{"formula": "GeSi7", "sg": "R-3m", "case": "+2.4% biaxial strain in the (0001) plane", "xc": "r²SCAN", "volume [Å³ per atom]": 22}
{"formula": "YCr3Ga2", "sg": "P6/mmm, No. 191", "xc": "PBE", "lattice constant a [Å]": 9.058, "lattice constant c [Å]": 4.285}
{"formula": "VAg3", "sg": "Pm-3m, No. 221", "xc": "r²SCAN", "elastic constant C12 [GPa]": 89.52, "elastic constant C44 [GPa]": 49.01, "largest spin moment on one atom [μB]": 2.798, "Poisson's ratio (Hill average)": 0.364, "longitudinal speed of sound in a polycrystal [km/s]": 3.919, "transverse speed of sound in a polycrystal [km/s]": 1.812}
{"formula": "GaBiTe", "sg": "Pnma", "xc": "PBEsol", "volume [Å³ per atom]": 30}
{"formula": "FeGe2C6P6", "sg": "P-3, No. 147", "case": "fixed FePb2C6P6 cell", "xc": "r2SCAN+rVV10", "calculated band gap [eV]": 0.8}
{"formula": "Tl2CdTiS4", "sg": "I-42m, No. 121", "xc": "TM", "volume [Å³ per atom]": 24}
{"formula": "Na2ZnGeTe4", "sg": "I-4, No. 82", "case": "fixed Na2ZnSnTe4 cell", "xc": "PBEsol", "remark": "doubtful: it relaxed to a cell whose proportions differ from the given one's by over 8%", "mean electron effective mass [electron masses]": 1.37}
{"formula": "Sc3Cu2Li", "sg": "P4/mmm", "case": "on the lattice of Sc3Cu2Zn", "xc": "HSE06", "calculated band gap [eV]": 0.0}
{"formula": "CsScMgF6", "sg": "P312, No. 149", "xc": "SevenNet-0 (machine-learned potential)", "volume [Å³ per atom]": 19}
{"formula": "Zr3P4", "sg": "I-43d", "xc": "r²SCAN", "formation energy [eV per atom]": -1.2}
{"formula": "TiMoS2Te2", "sg": "P-6m2, No. 187", "case": "biaxially strained by +2.25% in the (0001) plane", "xc": "rev-vdW-DF2", "strain normal to the (0001) plane [%]": -1.414}
{"formula": "Cu2HgGeSeTe3", "sg": "Cm", "xc": "HSE06", "remark": "doubtful", "calculated band gap [eV]": 0.3}
{"formula": "BaLaTi2O6", "sg": "P4/mmm, No. 123", "case": "under an applied pressure of 20 GPa", "xc": "SCAN", "calculated band gap [eV]": 0.0}
{"formula": "AgAl3Bi2Se2", "sg": "P-4m2, No. 115", "case": "under an applied pressure of 2 GPa", "xc": "HSE06", "lattice constant a [Å]": 4.240, "lattice constant c [Å]": 12.15, "density [g/cm³]": 5.812, "mean distance to the nearest neighbour [Å]": 2.565, "shortest distance from Al to its first shell of neighbours [Å]": 2.470, "longest distance from Al to its first shell of neighbours [Å]": 2.671}
{"formula": "MgAlInHfO6", "sg": "R3, No. 146", "xc": "r²SCAN", "shear modulus (Hill average) [GPa]": 88.93, "Young's modulus (Hill average) [GPa]": 230.8, "elastic constant C11 [GPa]": 347.4, "elastic constant C12 [GPa]": 154.1, "elastic constant C13 [GPa]": 111.8}
{"formula": "UAu2", "sg": "Cmmm, No. 65", "case": "biaxially strained by +3% in the (001) plane", "xc": "HSE06", "volume [Å³ per atom]": 22, "experimental value": "unstrained UAu2 (P-3m1): volume 20.30 Å³/atom (diffraction)"}
{"formula": "TaHf5O12", "sg": "C2/m, No. 12", "xc": "PET-OMat-S (machine-learned potential)", "shear modulus (Hill average) [GPa]": 99.19, "Young's modulus (Hill average) [GPa]": 258.0, "Poisson's ratio (Hill average)": 0.300, "longitudinal speed of sound in a polycrystal [km/s]": 6.118, "transverse speed of sound in a polycrystal [km/s]": 3.268, "elastic Debye temperature [K]": 467.4}
{"formula": "Al5NP2As2", "sg": "R3m, No. 160", "xc": "r²SCAN", "volume [Å³ per atom]": 19}
{"formula": "MgZr4Co5", "sg": "P4/mmm, No. 123", "xc": "EAM (force field)", "lowest optical phonon at the zone centre (negative if imaginary) [cm⁻¹]": 59.45}
{"formula": "Mo7Ru", "sg": "Im-3m, No. 229", "case": "fixed V7Ru cell", "xc": "rMS-RPBEl", "density of states within about 0.2 eV of the Fermi level [states/eV per atom]": 0.876}
{"formula": "Cs2TiF2Br2Cl2", "sg": "Fmmm", "xc": "PBEsol", "volume [Å³ per atom]": 30}
{"formula": "CoAg2Cu2", "sg": "I4/mmm, No. 139", "xc": "PBEsol", "lattice constant a [Å]": 2.725, "lattice constant c [Å]": 17.91, "density [g/cm³]": 10.03, "mean distance to the nearest neighbour [Å]": 2.548, "shortest distance from Cu to its first shell of neighbours [Å]": 2.453, "longest distance from Cu to its first shell of neighbours [Å]": 3.034}
{"formula": "Ga2AsBi", "sg": "I-42d, No. 122", "case": "under an applied pressure of 4.5 GPa", "xc": "SCAN", "volume [Å³ per atom]": 25}
{"formula": "CdGa2S2Se2", "sg": "P1, No. 1", "xc": "LC-ωPBE", "lowest optical phonon at the zone centre (negative if imaginary) [cm⁻¹]": 77.22}